Simulation summary

formula, symmetry, experiment, theory, formation energy [eV per atom]
NaMgAlO3, C2/m, -, r2SCAN, -2.79
CoPt2IrO6, Imma, -, r²SCAN+U, -0.90
CsBaP7, P21/m, -, r²SCAN+rVV10, -0.58
WBe2C2, P63/mmc, -, r²SCAN+rVV10, -0.25
BiInO3, R-3, -, r²SCAN+rVV10, -1.55
LiPbF3, Imma, -, PBE, -2.56
KCr3As3, P21/m, -, r2SCAN, -0.29
Nb2W2Co3, P6/mmm, -, r2SCAN, 0.00
Ta4VB4, Cmmm, -, PBE, -0.75
KIr2B2, I4/mmm, -, r2SCAN, -0.34
ilmenite-type NiMnO3, R-3, -, r2SCAN, -1.75
DyAlO3, Pnma, "formation enthalpy -1794.6 kJ/mol, or -3.72 eV/atom (perovskite, 298 K)", HSE06, -3.48
LaLuN2, R-3m, -, r2SCAN, -1.71
Li5AuBi2, I-42d, -, r²SCAN+rVV10, -0.52
Ba2VSeS4, C2/m, -, r²SCAN+rVV10, -1.69
Ca2Mg4As3P, P3m1, -, r²SCAN+rVV10, -1.14
LiLa2FeO6, P21/c, -, PBE, -2.51
Nd2Mg3Te5, P3m1, -, r²SCAN+rVV10, -1.22
LaOF, P-62m, "LaOF (R-3m): formation enthalpy -1211 kJ/mol, or -4.184 eV/atom (powder, 298 K, oxide melt drop solution calorimetry)", r2SCAN, -4.03
scheelite-type HfSiO4, I41/a, "HfSiO4 (hafnon (zircon structure), I41/amd): formation enthalpy -2050.6 kJ/mol, or -3.5422 eV/atom (298 K, drop solution calorimetry)", r2SCAN, -3.38
As4O6, I-43m, "As2O3 (claudetite, P21/c): formation enthalpy -157.2 kcal/mol", HSE06+D3, -1.12
Eu3(PO4)2, R-3m, -, r²SCAN+rVV10, -3.15
Ca2UO4, Pbam, -, r²SCAN+U, -3.43
CeOs3B2, P6/mmm, -, PBE, -0.36
KCuS, Pnma, -, PBE, -0.76
HgMn4Te4, I4/mmm, -, r2SCAN, -0.52
Na3PO4, Pmn21, "Na3PO4 (tetragonal, P-421c): formation enthalpy -1917 kJ/mol, or -2.484 eV/atom (298 K)", r2SCAN, -2.36
LuCuMg3S5, Cmcm, -, r2SCAN, -1.56
AlCr3O6, C2, -, r²SCAN+U, -2.62
ScNp2O6, Immm, -, r2SCAN, -3.55
VCoNi2, Cmcm, -, r2SCAN, -0.16
Ir3Pt2B3, P3m1, -, r2SCAN, -0.18